{"formula": "In2GaAlP4 (indium gallium aluminum phosphide)", "sg": "Pm, monoclinic", "case": "-2% uniaxial strain along [010]", "xc": "DD-PBE0", "theoretical min. direct gap [eV]": 1.602}
{"formula": "magnesium metastannate", "sg": "Cmcm, orthorhombic", "xc": "HSE06", "theoretical min. direct gap [eV]": 3.791}
{"formula": "BaAl2Se4 (barium aluminum selenide)", "sg": "I422, tetragonal", "xc": "HSE06", "theoretical min. direct gap [eV]": 4.180}
{"formula": "Mg3Cd3Se5Te", "sg": "P3m1, trigonal", "case": "-2.4% uniaxial strain along [0001]", "xc": "HSE06", "theoretical min. direct gap [eV]": 1.477, "elastic strain energy [meV per atom]": 2.783, "uniaxial tensile stress (negative in compression) [GPa]": -1.258}
{"formula": "ordered Mg0.5Hg0.5Te", "sg": "P-4m2, tetragonal", "xc": "SOGGA11-X", "theoretical min. direct gap [eV]": 3.064}
{"formula": "Ga2AlP3 (gallium aluminum phosphide)", "sg": "P3m1, trigonal", "case": "+1% biaxial strain in the (0001) plane", "xc": "PBEsol", "theoretical min. direct gap [eV]": 1.666}
{"formula": "RbMgAuS2", "sg": "Cmme", "xc": "HSE06", "theoretical min. direct gap [eV]": 3.179}
{"formula": "In2S3", "sg": "R-3c", "case": "+1% biaxial strain in the (10-10) plane, other dimensions held", "lab value": "unstrained In2S3 (β, I41/amd): smallest direct gap 2.03 eV (300 K, optical)", "xc": "LDA (VWN)", "remark": "doubtful: the gap is so narrow that the bands may be crossed or inverted", "theoretical min. direct gap [eV]": 0.302}
{"formula": "rhombohedral double perovskite Ba2BiTaO6", "case": "-2% biaxial strain in the (10-10) plane", "lab value": "Ba2BiTaO6 (R-3): band gap 3.2 eV (film, 40 nm, optical absorption)", "xc": "HSE06", "remark": "doubtful: the cells may differ in a second way, such as a distortion that only some of them made, so their differences needn't come from the stated change", "theoretical min. direct gap [eV]": 3.328}
{"formula": "ScGaAlN3 (scandium gallium aluminum nitride)", "sg": "I4mm, tetragonal", "xc": "HSE06", "theoretical min. direct gap [eV]": 1.976}
{"formula": "Mg2ZrO4 (magnesium zirconium oxide)", "sg": "Pbam, orthorhombic", "case": "on the lattice of Mg2TiO4", "xc": "r²SCAN", "theoretical min. direct gap [eV]": 4.180}
{"formula": "InGaAl2P2Sb2", "sg": "P2", "case": "+1.2% biaxial strain in the (001) plane", "xc": "LDA", "theoretical min. direct gap [eV]": 0.184}
{"formula": "magnesium cyanamide", "sg": "R-3m, rhombohedral", "case": "-0.5% biaxial strain in the (11-20) plane", "xc": "mBEEF", "theoretical min. direct gap [eV]": 5.543}
{"formula": "CuAu-ordered GaAlAs2", "sg": "P-4m2", "case": "-1.5% biaxial strain in the (100) plane", "xc": "LDA", "theoretical min. direct gap [eV]": 0.879}
{"formula": "RbNaAu4P2 (rubidium sodium gold phosphide)", "sg": "I-4, tetragonal", "xc": "evGW0@r²SCAN", "theoretical min. direct gap [eV]": 0.686}
{"formula": "Cd3SSeTe", "sg": "Imm2, orthorhombic", "case": "on the lattice of Hg3SSeTe", "xc": "HSE06", "theoretical min. direct gap [eV]": 1.353}
{"formula": "B3PAsSb", "sg": "P3m1, trigonal", "case": "-2.25% biaxial strain in the (0001) plane", "xc": "r²SCAN0", "theoretical min. direct gap [eV]": 3.344}
{"formula": "Ag2HgGeS4", "sg": "I-42m, tetragonal", "case": "-3% biaxial strain in the (001) plane, other dimensions held", "xc": "HSE06", "theoretical min. direct gap [eV]": 1.429, "elastic strain energy [meV per atom]": 17.50, "mean biaxial stress (tension positive) [GPa]": -4.284}
{"formula": "Rb3AgO2 (rubidium silver oxide)", "sg": "Ibam, orthorhombic", "xc": "r²SCAN", "theoretical min. direct gap [eV]": 1.895}
{"formula": "PtCl3I", "sg": "C2/m, monoclinic", "case": "+1.2% biaxial strain in the (001) plane", "xc": "LC-ωPBE+SOC", "theoretical min. direct gap [eV]": 6.087}
{"formula": "ZnAlAsS", "sg": "R3m, rhombohedral", "xc": "HSE06", "theoretical min. direct gap [eV]": 2.290}
{"formula": "LiAgO2 (lithium silver oxide)", "sg": "C2/m, monoclinic", "xc": "HSE06", "theoretical min. direct gap [eV]": 2.584}
{"formula": "Si3Ge2Sn", "sg": "I-4m2, tetragonal", "case": "at 3 GPa", "xc": "WC", "remark": "doubtful: the gap is so narrow that the bands may be crossed or inverted", "theoretical min. direct gap [eV]": 0.093}
{"formula": "Cu2InGaTe4", "sg": "I-42m", "lab value": "Cu2InGaTe4 (alloy, I-42d): band gap 1.27 eV (film, optical absorption)", "xc": "PBEsol+D3(BJ)", "remark": "doubtful: the gap is so narrow that the bands may be crossed or inverted", "theoretical min. direct gap [eV]": 0.111}
{"formula": "CaPbWO6 (calcium lead tungsten oxide)", "sg": "P312, trigonal", "case": "on the lattice of SrPbWO6", "xc": "r²SCAN+rVV10", "theoretical min. direct gap [eV]": 2.004}
{"formula": "SrPbHf2O6 (strontium lead hafnium oxide)", "sg": "Imm2, orthorhombic", "case": "+1% uniaxial strain along [001]", "xc": "HSE06", "theoretical min. direct gap [eV]": 4.810}
{"formula": "Rb2LiScF6 (rubidium lithium scandium fluoride)", "sg": "Fm-3m, cubic", "xc": "LDA", "theoretical min. direct gap [eV]": 7.066}
{"formula": "Sc3CuO6", "sg": "P-1", "case": "on the lattice of Gd3CuO6", "xc": "LDA+U", "theoretical min. direct gap [eV]": 0.558}
{"formula": "InGaAl2N4 (indium gallium aluminum nitride)", "sg": "Amm2, orthorhombic", "xc": "HSE06", "theoretical min. direct gap [eV]": 2.899}
{"formula": "ordered In0.4Ga0.6As", "sg": "Imm2, orthorhombic", "lab value": "In0.4Ga0.6As (alloy, F-43m): band gap 0.9 eV (polycrystal, direct, n-type, extrapolated to 0 K, optical absorption)", "xc": "HSE12s", "theoretical min. direct gap [eV]": 0.848}
{"formula": "BaCaSn2O6", "sg": "Imm2", "xc": "HSEsol+SOC", "theoretical min. direct gap [eV]": 3.324}
{"formula": "MgAs2 (magnesium arsenide)", "sg": "I4_122, tetragonal", "xc": "HSE06", "theoretical min. direct gap [eV]": 1.509}